Computed values

Task: estimate the r2SCAN result for CuAl3As2Te2 in P-4m2, #115 (using the CuGa3As2Te2 cell parameters).
Answer: calculated band gap 1.06 eV

Task: estimate the HSE06 result for Ba3CaSbTe2Cl in Immm, #71.
Answer: calculated band gap 1.23 eV

Task: estimate the r2SCAN result for InAl2As3 in Imm2 (at 2 GPa).
Answer: calculated band gap 1.66 eV

Task: estimate the HSE06 result for Cu5Au in C2/m, #12.
Answer: calculated band gap 0.00 eV

When unstrained SiO2 (amorphous, fused silica) is measured, the band gap is 9.0 eV (298 K).
Q: What does LDA give for coesite (silicon dioxide) ((100) biaxial strain, ε = +2.4%)?
A: The calculated band gap is 5.44 eV.

Experimentally, Cs2ZrBr6 (Fm-3m) has an optical gap of 3.76 eV (nanostructure, UV-visible absorption onset).
Task: estimate the evGW0@r2SCAN result for vacancy-ordered double perovskite Cs2ZrBr6 in Fm-3m.
Answer: calculated band gap 5.53 eV

In experiments on AgGaSiSe4 (orthorhombic), the band gap is 2.33 eV (300 K).
Q: What does PBEsol+U give for AgGaSiSe4 in I-4, #82?
A: The calculated band gap is 1.55 eV.

Q: What does HSE06 give for Y3Au2 in Cmmm, #65 (using the Y3Cu2 cell parameters)?
A: The calculated band gap is 0.00 eV.